DFT results

| formula | space group | system | theory | result | lab value |
|---|---|---|---|---|---|
| Mo₂Mg₄O₉ | C2/c | - | r2SCAN+U | bulk modulus B 156 GPa | - |
| orthorhombic LaBO₃ | - | - | HSE06 | mean atomic volume 12 Å^3/atom | volume 12.39 Å³/atom (296 K, diffraction) |
| Ga₁₅LuAs₁₂P₄ | R3m | - | r2SCANh | mean atomic volume 22 Å^3/atom | - |
| Zr₂La₂O₇(211) surface | Fd-3m | - | G₀W₀@r2SCAN, with the vacuum from r2SCAN | EA (G0W0, most stable surface) 0.71 eV; ionisation energy of the most stable surface (G₀W₀) 6.73 eV | - |
| In₇Pt₂Sc | I4/mmm | - | r²SCAN | net magnetization 0.0 μB per atom | - |
| HgCrO4 | Cmcm | (112) surface, no spin | r²SCAN | ionization potential 7.5 eV | - |
| ZrO₂ | Pbcn | - | r²SCAN | net magnetization 0.0 μB per atom | - |
| Sr8Ca18HgO27 | R-3m | - | a fit to the RPA's screening (on r2SCAN's bands) | inverse range of the dielectric screening 1.39 Å⁻¹ | - |
| Al2GeSe | I-42d | - | derived from HSE06, and from the study of doping limits (r2SCAN+rVV10, against HSE06's band edges) | Fermi energy range ΔEF between the two doping limits 1.19 eV | - |
| ZrMnB4 | Pbam | - | revTPSS | mean atomic volume 9 Å^3/atom | - |
| Li₂GeTe₃(100) surface | Cmc2₁ | - | r2SCAN+rVV10 | E_surf 0.3 J m⁻² | - |
| Rh2MnSb | I4/mmm | - | r²SCAN | mass density 10.38 g/cm³; energy relative to competing phases 29 meV/atom; cohesive energy Ec 4.66 eV/atom; density of states at the Fermi level 0.32 per eV per atom | - |
| ZrCoP | Pnma | - | r²SCAN | degree of elongation of the equilibrium particle shape 1.03; equilibrium morphology flatness 1.07; surface area fraction of the dominant form on the equilibrium crystal shape 30.9 %; weighted surface energy of the Wulff shape 2.07 J m⁻²; formation energy ΔEf for a 5 nm crystallite -0.914 eV/atom; particle sphericity from the Wulff construction 0.94 | - |
| SiNF(010) surface | Pmn2₁ | - | r2SCAN+rVV10 | electron affinity χ from a semilocal functional 2.57 eV; IE (semilocal DFT) 8.49 eV | - |
| SrAlTaO5 | C2/c | - | r²SCAN | degree of elongation of the equilibrium particle shape 1.04; equilibrium morphology flatness 1.18; surface area fraction of the dominant form on the equilibrium crystal shape 21 %; weighted surface energy of the Wulff shape 1.29 J m⁻²; formation energy ΔEf for a 5 nm crystallite -3.183 eV/atom; particle sphericity from the Wulff construction 0.93 | - |
| Cu₇S₄ | Pnma | - | r²SCAN | shear modulus G 18 GPa; modulus of elasticity in tension 52 GPa | - |